Computed values

DFT (PBEsol) gives BaMgZrTiO6 (space group F-43m) a volume per atom of 12.9 Å³/atom.
MACE-MPA-0 (machine-learned potential) predicts that monoclinic ordered Mg0.5Zn0.5O (space group C2/m, #12) has a volume per atom of 9.9 Å³/atom.
DFT (PBEsol) predicts that trigonal Sn5Ge3Si4 (space group P3m1, #156) (-3% [1-100] uniaxial strain) has a volume per atom of 26.1 Å³/atom.
PET-MAD-S 1.6 (machine-learned potential) gives B2S2Te (space group I41md) (-2.4% uniaxial strain along [110]) a volume per atom of 16.8 Å³/atom.
DFT (LDA) gives tetragonal ordered Sn0.5Ge0.5 (space group I-4m2, #119) (ε_biax = -1% in the (110) plane) a volume per atom of 21.7 Å³/atom.
PW91 predicts that Mg2Pb (space group Fm-3m) has a volume per atom of 27.7 Å³/atom. When it is measured, the volume is 26.38 Å³/atom (293 K, diffraction).
CHGNet 0.3.0 (machine-learned potential) gives trigonal ZnCdSSe (space group P3m1, #156) (ε_biax = +1% in the (0001) plane) a volume per atom of 25.1 Å³/atom.
SevenNet-0 (machine-learned potential) gives bcc sodium a volume per atom of 37.2 Å³/atom. In the lab, it shows a volume of 39.49 Å³/atom (293 K, diffraction).
SevenNet-l3i5 (machine-learned potential) gives tetragonal ruthenium sesquisilicide a volume per atom of 14.0 Å³/atom. As measured, it has a volume of 13.47 Å³/atom (diffraction).
PET-OMAD-S (machine-learned potential) predicts that trigonal W5ZrN6 (space group P-31m, #162) (+1% [1-100] uniaxial strain) has a volume per atom of 10.3 Å³/atom.
DFT (PBE) gives hexagonal ordered W0.5Mo0.5Co3 (space group P-6m2, #187) a volume per atom of 11.5 Å³/atom.
DFT (r2SCAN) gives tetragonal CdBeSi2P4 (space group I-4, #82) a volume per atom of 18.9 Å³/atom.
DFT (r2SCAN) predicts that D023 hafnium trialuminide (ε_biax = +2.25% in the (100) plane) has a volume per atom of 17.4 Å³/atom.
optB88-vdW gives rhombohedral ordered PTe0.5Se0.5 (space group R-3m, #166) a volume per atom of 22.1 Å³/atom.
DFT (PBEsol) predicts that orthorhombic TiHfPb2O6 (space group Pmm2, #25) (ε_biax = +2.4% in the (001) plane) has a volume per atom of 13.7 Å³/atom.
PET-OMAD-S (machine-learned potential) gives orthorhombic NiZr (space group Pnma, #62) a volume per atom of 16.1 Å³/atom. In experiments on NiZr (Cmcm), the volume is 16.65 Å³/atom (diffraction).